cubic Mn₃O₆W [Pa3̄] | r²SCAN+U | volume per atom: 13 Å^3/atom [experiment: Mn3O6W (R-3): volume 11.96 Å³/atom (diffraction)]